Simulation summary

| Compound | Space group | Case | Method | Remark | Result | experiment |
|---|---|---|---|---|---|---|
| Zr$_{4}$AlC$_{3}$ | P6$_{3}$/mmc, no. 194 | - | MACE-MPA-0 (machine-learned potential) | - | average volume per atom 15.3 Å^3/atom | - |
| In5GaSe5S | P3m1 | - | PBE+D3(BJ) | - | formation energy from the elements -0.49 eV per atom | - |
| MgZnO$_{2}$ | P3m1, no. 156 | -0.75% biaxial strain in the (11-20) plane | GGA-PBE | - | strain-induced change in total energy 0.839 meV per atom; mean in-plane stress (negative in compression) -1.280 GPa | - |
| PtIr3GeSi3 | Pm | +2.4% uniaxial strain along [010] | r2SCAN meta-GGA | - | average DOS within approximately ±0.2 eV of the Fermi level 0.299 states/eV per atom | - |
| Al$_{5}$PAs$_{3}$Sb | Imm2, no. 44 | +2.4% biaxial strain in the (001) plane | GGA-PBE | - | largest P–ligand distance in the first coordination shell 2.457 Å; relative change in the (001) interplanar spacing -2.364 % | - |
| boron nitride | F-43m, no. 216 | - | rev-vdW-DF2 | - | Voigt–Reuss–Hill shear modulus 386.0 GPa; Young's modulus (Voigt–Reuss–Hill average) 864.1 GPa; second-order elastic constant C$_{11}$ 784.8 GPa; second-order elastic constant C$_{12}$ 175.2 GPa; second-order elastic constant C$_{44}$ 452.0 GPa | shear modulus = 399 GPa (zincblende, single crystal, Brillouin scattering), Young's modulus = 850 GPa (cubic, ceramic, 298 K), C11 = 820 GPa (cubic (c-BN)), C12 = 190 GPa, C44 = 480 GPa (cubic) |
| Cu2FeSnS4 | I-42m | +4.5% uniaxial strain along [110] | RPBE | - | average DOS within approximately ±0.2 eV of the Fermi level 0.297 states/eV per atom; spin polarization near E$_{F}$ -57.48 %; maximum local spin moment 3.185 μB | - |
| magnesium pyroarsenate | C2/m, no. 12 | on the lattice of Cd2As2O7 | GGA-PBE | - | mean nearest-neighbour (NN) spacing 1.827 Å; avg. NN distance at the Mg site (6 neighbors) 2.301 Å | - |
| NbAl | Cmmm | - | PET-OMAD-S (machine-learned potential) | - | average volume per atom 16.4 Å^3/atom | - |
| SnMgO2 | Pm | at 16 GPa | HSE06+D3(BJ) | - | calculated bandgap energy 1.17 eV | - |
| TaAsO | C2/m, no. 12 | - | GGA-PBEsol | - | average DOS within approximately ±0.4 eV of the Fermi level 0.293 states/eV per atom | - |
| Hf$_{3}$ZrO$_{8}$ | P2/m, no. 10 | - | r2SCAN meta-GGA | doubtful | electron effective mass 0.98 m_0 | - |